At the DFT-LDA level, C3H20N4S10 in Fmm2 shows a conduction-band effective mass of 1.12 m_0. According to WC, LiTaTe2 in P63/mmc, No. 194 has a volume of 22.1 Å³ per atom. According to DFT (PBEsol), Ba2BiO6Ta in R-3, No. 148 (at a pressure of 12 GPa) has a lattice parameter a of 5.955 Å, a cell length c of 14.07 Å, a crystallographic density D_x of 8.769 g cm⁻³, a mean distance to the closest neighbouring atom of 2.120 Å, a smallest first-neighbour distance of barium of 2.581 Å and a d_max from Ba to its first coordination shell of 2.581 Å. According to HSE06 hybrid DFT, CdMg2Te4Zn in C2, No. 5 has an E_f of -0.81 eV/atom. According to optPBE-vdW, CF5NS2 in P-1, No. 2 (at a pressure of 3 GPa) has a theoretical direct band gap of 3.311 eV. According to PET-MAD-S 1.6+D3(BJ) (machine-learned potential), GaIn7Se5Te3 in P3m1, No. 156 (at a pressure of 4.5 GPa) has a volume of 27.6 Å³ per atom. According to r2SCAN meta-GGA, FeO4Sb in I41md, No. 109 (remark: doubtful: a missing or small moment may come from starting with too little spin, or none) has a net magnetization of 0.50 μB/atom. According to r²SCAN+rVV10, Ag3CoSn4 in P-3m1, No. 164 has a near-Fermi-level density of states (DOS, window half-width ≈ 0.2 eV) of 0.390 states/eV per atom. According to r2SCAN meta-GGA, AlAs3Ga4N2 in R3m, No. 160 (at a pressure of 15 GPa) has a lattice parameter a of 3.508 Å, a cell length c of 44.17 Å, a crystallographic density D_x of 5.910 g cm⁻³, a mean distance to the closest neighbouring atom of 2.107 Å, a smallest first-neighbour distance of arsenic of 2.268 Å and a d_max from As to its first coordination shell of 2.350 Å. At the MACE-MPA-0 (machine-learned potential) level, cubic Ba2CaO6W shows a bulk modulus K of 108 GPa. At the PET-OMAD-S (machine-learned potential) level, Mg6W in Fm-3m, No. 225 (remark: without LO-TO splitting) shows a maximum zone-center phonon frequency (no LO-TO splitting) of 360 cm⁻¹. At the GFN1-xTB (tight binding) level, Mo3S6Se2W in Imm2, No. 44 (remark: doubtful: it relaxed to a cell whose proportions differ from the given one's by over 8%) shows a theoretical energy band gap of 0.72 eV. According to vdW-DF-cx, Co3Ta in P63/mmc, No. 194 has a volume of 11.7 Å³ per atom. Measurements on Co3Ta (Pm-3m) find a volume of 12.36 Å³/atom (diffraction). According to DFT-LDA, O14Sc3Ta2Y3 in C2, No. 5 has a theoretical direct band gap of 3.633 eV. At the rVV10 level, MgLa2MnO6 in R-3 shows an E_f of -3.10 eV/atom. At the DFT (PBEsol) level, HfO6PbSn2 in P4mm, No. 99 shows a theoretical energy band gap of 1.82 eV.